Simulation summary

Cd₂B (P3̄m1, No. 164); PET-OMat-S (machine-learned potential); elastic stiffness c44 10.43 GPa; Voigt-Reuss-Hill Poisson ratio ν_VRH 0.374; longitudinal acoustic velocity (polycrystalline average) 3.498 km s⁻¹; v_t (polycrystal) 1.568 km s⁻¹; Debye temperature from elastic constants 206.0 K
PbCdAsSb (Cc, No. 9); optB88-vdW; mean atomic volume 35 Å3/atom
VP (Pnma, No. 62); PBEsol+DMFT; calculated band-gap energy 0.0 eV
Si2CGe (P-4m2); SCAN+rVV10 (remark: doubtful: the gap is so narrow that the bands may be crossed or inverted); calculated minimum vertical band gap 0.063 eV
Nb2ZnGa5 (Cmmm); DFT (r2SCAN); electronic DOS in a window of about ±0.2 eV centered on the Fermi energy 0.252 states/eV per atom; VRH shear modulus G 101.2 GPa; isotropic Young's modulus in the Voigt–Reuss–Hill (VRH) scheme 243.7 GPa; Voigt-Reuss-Hill Poisson ratio ν_VRH 0.204; longitudinal acoustic velocity (polycrystalline average) 5.838 km s⁻¹; v_t (polycrystal) 3.560 km s⁻¹
Al₂Os₂LuB (P4/mmm, No. 123); PET-OMat-S (machine-learned potential); elastic stiffness c44 53.92 GPa; Voigt-Reuss-Hill Poisson ratio ν_VRH 0.266; longitudinal acoustic velocity (polycrystalline average) 5.074 km s⁻¹; v_t (polycrystal) 2.865 km s⁻¹; Debye temperature from elastic constants 377.6 K
NiAs-type SnAu, +3% strain applied along the [11̄00] axis; DFT (r2SCAN); mean atomic volume 23 Å3/atom [lab value: unstrained SnAu (P63/mmc): volume 22.35 Å³/atom (diffraction)]
rutile VO₂ (P4₂/mnm, No. 136), (110)-plane biaxial strain: +1.5%; SevenNet-0 (machine-learned potential); strain-induced change in total energy 6.706 meV atom⁻¹; mean in-plane normal stress in the tension-positive convention 5.550 GPa
AgYSrSe₃ (Cmcm, No. 63); r2SCAN+rVV10; effective mass of electrons 0.70 m_0
PtZr₃S₃Se₅ (P3m1, No. 156); r2SCAN+rVV10; direction-averaged hole mass m_h (harmonic mean) 0.291 m_0
Cu₂SiSTeSe (P2₁, No. 4); DFT (r2SCAN); ⟨d⟩ from the Si site to its 4 NNs 2.318 Å
MoWSc₂ (P4mm, No. 99); r2SCAN-L (remark: doubtful: it includes the strain energy of another functional's geometry); ΔE_f 0.1 eV atom⁻¹
HgGeCl₆ (R3̄, No. 148); optB88-vdW; wavenumber of the lowest-lying optical phonon at the Brillouin zone centre (negative if imaginary) 42.80 1/cm
Ba2MgAu (Amm2); DFT (PBEsol); electrical resistivity at 300 K 54 micro-ohm cm
CaRu2Zn2B (P4/mmm); DFT (PBEsol); ΔE_f -0.2 eV atom⁻¹
Pd₇Ti (I4/mmm, No. 139), (100)-plane biaxial strain: -1.2%; EAM (force field); strain-induced change in total energy 1.620 meV atom⁻¹; mean in-plane normal stress in the tension-positive convention -1.493 GPa
Ga₃P₂As (C222, No. 21); DFT (r2SCAN); ΔE_f -0.5 eV atom⁻¹
Cu₃NaSe₂ (P3̄m1, No. 164); DFT (PBEsol) (remark: without LO-TO splitting); ω_max(Γ) 347 1/cm
IrSbAs (P2₁/c, No. 14); optB88-vdW (remark: doubtful: it includes the strain energy of another functional's geometry); ΔE_f -0.3 eV atom⁻¹
Sn₅SSe₂Te₂ (R3m, No. 160), at the lattice parameters of Pb₅SSe₂Te₂; hybrid DFT (HSE06); calculated band-gap energy 0.5 eV
NiRh₂HgC (P4/mmm, No. 123); MACE-MPA-0 (machine-learned potential); elastic stiffness c44 65.41 GPa; Voigt-Reuss-Hill Poisson ratio ν_VRH 0.349; longitudinal acoustic velocity (polycrystalline average) 4.961 km s⁻¹; v_t (polycrystal) 2.390 km s⁻¹; Debye temperature from elastic constants 339.6 K
PtTe (R3m, No. 160); DFT (PBEsol) (remark: without LO-TO splitting); ω_max(Γ) 198 1/cm [lab value: PtTe (R-3m): highest zone-centre phonon 185.1 cm⁻¹ (film, Raman)]
TaLi₃O₄ (C2/m, No. 12), (001)-plane biaxial strain: +1%; DFT (r2SCAN); mean atomic volume 9 Å3/atom [lab value: unstrained TaLi3O4 (C2/c): volume 9.43 Å³/atom (293 K, diffraction)]
NaInSe2 (I-42d); PET-OMat-S+D3(BJ) (machine-learned potential); mean atomic volume 29 Å3/atom [lab value: NaInSe2 (R-3m): volume 23.79 Å³/atom (diffraction)]